Simulation summary

According to rev-vdW-DF2, a two-dimensional crystal of monoclinic PS<sub>3</sub>Zn (space group #12) (thickness of 2 layers) has a calculated minimum direct band gap of 2.432 eV. According to PBE, a neutral Se interstitial in Se (space group P3121) (under -0.8% of biaxial strain in the (0001) plane, 27-atom cell) has a calculated energy gap between occupied and unoccupied states of 0.107 eV. At the PBEsol level, a (0 1 0)-oriented monoclinic Cd<sub>3</sub>S<sub>5</sub>Zn<sub>2</sub> surface (space group #8) (film thickness 4.0 Å) shows a surface energy of 0.37 J m⁻². According to RPBE, a (11-20)-oriented rhombohedral Ag<sub>2</sub>BiInLi<sub>4</sub> surface (space group #160) (film thickness 7.0 Å) (remark: doubtful: it includes the strain energy of another functional's geometry) has a surface energy of 0.58 J m⁻². At the PBEsol level, a neutral Si-on-Ge antisite (site 3 of 3) in Ge3Si7 (space group R3m) (30-atom cell, Si-rich) (remark: doubtful: it includes the strain energy of another functional's geometry) shows an E<sub>form</sub> of 0.03 eV. According to PBEsol, a (1 1 0)-oriented B3 OZn surface (film thickness 9.7 Å) has an electron affinity of 4.91 eV. Experiment gives OZn (P63mc) an electron affinity of 4.5 eV. At the PET-OMAD-S (machine-learned potential) level, a neutral As antisite on the Sb site (As<sub>Sb</sub>) (next to 2 Al and 2 B) in triclinic AlAsBSb (space group #1) (relative to the pure elements, supercell of 48 atoms) shows an E<sub>form</sub> of -0.52 eV. According to PBE, a Ga-on-Si substitution (Ga<sub>Si</sub>) (site 4 of 4) in monoclinic Ir<sub>2</sub>NiPtSi<sub>4</sub> (space group #6) (dopant: Ga, 12.5%) has a density of states within about 0.4 eV of the Fermi energy of 0.263 states/eV per atom. According to r²SCAN, monoclinic CNTaV (space group #8) has a density of states within about 0.4 eV of the Fermi energy of 0.588 states/eV per atom and a mixing energy relative to TaVN<sub>2</sub> and TaVC<sub>2</sub> in the Pmm2 structure of 7.583 meV/atom. At the PBEsol level, a Se-on-S substitution (Se<sub>S</sub>) (next to 1 Pt and 2 Sn) in a sheet of Pt<sub>2</sub>S<sub>6</sub>Sn (1 out of 18) (remark: doubtful) shows an ionization potential of 6.00 eV. According to PBE+D3(BJ), a neutral S antisite on the Se site (S<sub>Se</sub>) in Janus PtSSe (space group #156) (relative to the pure elements, supercell of 27 atoms) has an E<sub>form</sub> of -0.13 eV. According to PBE, a (1 1 0)-oriented monoclinic AlO<sub>4</sub>Ta surface (space group #12) (film thickness 10.9 Å) has a mean distance to the closest neighbouring atom of 1.855 Å, a distance between the top and bottom atomic planes of the slab of 9.887 Å and a minimum nearest-neighbour distance of 1.804 Å. At the PBEsol level, CoNi2S4 (space group Fddd) shows a density of states within about 0.4 eV of the Fermi energy of 0.510 states/eV per atom. At the RPBE level, monoclinic AlN<sub>3</sub>Sc<sub>2</sub> (space group #15) (remark: doubtful: it includes the strain energy of another functional's geometry) shows an enthalpy of formation of -1.61 eV atom⁻¹. At the PBEsol level, Cr2AgTe4 (space group I41/amd) shows a density of states within about 0.4 eV of the Fermi energy of 0.326 states/eV per atom, an electron spin polarization in an energy window around E<sub>F</sub> of 39.53 % and a max. atomic spin moment m<sub>s</sub> of 2.905 μ_B. At the PBEsol level, a (11-20)-oriented trigonal Ge<sub>2</sub>SiSn surface (space group #156) (d<sub>slab</sub> = 6.2 Å, hydrogen termination) shows a calculated band gap of 1.82 eV. At the LDA level, the neutral Nb vacancy (V<sub>Nb</sub>) in hexagonal NbTe<sub>4</sub>W (space group #187) (24 atoms/cell) shows a density of states within about 0.4 eV of the Fermi energy of 0.338 states/eV per atom. At the HSE06 level, a (0 1 0)-oriented monoclinic GeSi<sub>4</sub>Sn surface (space group #8) (d<sub>slab</sub> = 8.0 Å, hydrogen termination) shows an ionization potential of 5.12 eV. According to MACE-MPA-0 (machine-learned potential), W2Mo5 (space group C2/m) has a lowest optical phonon frequency at Γ (imaginary shown as negative) of 141.9 cm^-1. According to PBE, monoclinic As<sub>3</sub>NbPTa<sub>3</sub> (space group #5) has an average distance between Nb and its 6 nearest neighbours of 2.615 Å and an average distance between Ta and its 6 nearest neighbours of 2.608 Å. At the LDA level, a Ga-on-Al substitution (Ga<sub>Al</sub>) in rhombohedral AlO<sub>3</sub>Sc (space group #155) (1 out of 8) (remark: doubtful: it includes the strain energy of another functional's geometry) shows an energy of substitution of 3.02 eV. At the MACE-MPA-0 (machine-learned potential) level, tetragonal Cs<sub>2</sub>INO<sub>8</sub> (space group #119) shows a G<sub>VRH</sub> of 4.88 GPa, an E<sub>VRH</sub> of 12.74 GPa, an elastic constant C<sub>11</sub> of 19.65 GPa, an elastic constant C<sub>12</sub> of 6.63 GPa, an elastic constant C<sub>13</sub> of 6.75 GPa and an elastic constant C<sub>33</sub> of 18.61 GPa. At the HSE06 level, a sheet of AlGaSeS (remark: doubtful) shows an electron affinity of 3.27 eV. At the r²SCAN level, orthorhombic AgCuS (space group #62) shows a length of lattice vector a of 8.147 Å, a length of lattice vector b of 3.985 Å and a c-axis lattice parameter of 6.565 Å. At the PBE level, a Sn-on-Ga substitution (Sn<sub>Ga</sub>) in rhombohedral GaN<sub>4</sub>ScY<sub>2</sub> (space group #160) (1 out of 4) shows a calculated largest energy gap near the Fermi level of 0.481 eV and a calculated energy gap between occupied and unoccupied states of 0.000 eV. At the PBE+D4 level, a (11-20)-oriented trigonal GaInN<sub>2</sub> surface (space group #156) (film thickness 8.4 Å) shows a calculated minimum direct band gap of 0.766 eV. When In0.5Ga0.5N (alloy, wurtzite, P63mc) is measured, the band gap is 1.75 eV (film, 295 K, optical absorption). According to PBEsol, a (1 1 0)-oriented NaCl-type BrNa surface (film thickness 8.4 Å) has an ionization potential of 6.05 eV. According to revPBE+D3, a (11-20)-oriented hexagonal AuNaSe surface (space group #194) (film thickness 8.8 Å) (remark: doubtful: it includes the strain energy of another functional's geometry) has a surface energy of 0.50 J m⁻². At the PBEsol level, the neutral In vacancy (V<sub>In</sub>) in tetragonal Al<sub>2</sub>InSb<sub>3</sub> (space group #119) (relative to the pure elements, supercell of 30 atoms) shows an E<sub>form</sub> of 2.29 eV. At the PBEsol level, the neutral Ge vacancy (V<sub>Ge</sub>) (site 2 of 3) in trigonal Ge<sub>3</sub>Si<sub>7</sub>Sn<sub>2</sub> (space group #156) (relative to the pure elements, supercell of 36 atoms) shows an E<sub>form</sub> of 3.12 eV. At the rev-vdW-DF2 level, neutral interstitial Si (Si<sub>i</sub>) in orthorhombic CoNiSi<sub>8</sub>Ti<sub>2</sub> (space group #65) (24 atoms/cell) shows a density of states within about 0.4 eV of the Fermi energy of 0.331 states/eV per atom. At the r²SCAN level, a (1 1 0)-oriented orthorhombic O<sub>4</sub>SiSn surface (space group #20) (film thickness 5.1 Å) shows a mean distance to the closest neighbouring atom of 1.696 Å, a distance between the top and bottom atomic planes of the slab of 2.924 Å and a minimum nearest-neighbour distance of 1.605 Å.